| Crystal | Space group | System | measured | Theory | Remark | Result |
|---|---|---|---|---|---|---|
| ClCoN2Zr | No. 22 | +3.6% (001) biaxial strain, out-of-plane dimension fixed | - | DFT (PBEsol) | - | magnetization M 0.0 Bohr magnetons per atom |
| As | No. 64 | - | - | PBE+D3(BJ) | - | density of states N(E) averaged over approximately EF ± 0.4 eV 0.123 states/eV per atom; max. Γ phonon freq. (computed cell) 251.3 1/cm |
| Ag2Ba2BiP | No. 187 | - | - | MS2 | doubtful | density of states N(E) averaged over approximately EF ± 0.2 eV 0.071 states/eV per atom |
| ordered Zr0.25Ti0.75MoSi2 | No. 5 | -2.25% uniaxial strain parallel to [100] | - | MACE-MPA-0 (machine-learned potential) | doubtful: it relaxed to a cell whose proportions differ from the given one's by over 8% | atomic volume 16 Å^3/atom |
| ordered Mg0.2Hg0.8S | No. 119 | lattice parameters set to CdHg4S5 values | - | DFT (PBEsol) | - | incompressibility 54 GPa |
| Tb3FeB7 | Cmcm | - | - | DFT (PBE) | - | atomic volume 11 Å^3/atom |
| Fe3PdN | Pm-3m | - | - | DFT (PBE) | - | magnetization M 1.6 Bohr magnetons per atom |
| CsF3Pb | No. 38 | - | CsF3Pb (Pm-3m): volume = 22.12 Å³/atom (diffraction) | DFT (PBE) | - | atomic volume 23 Å^3/atom |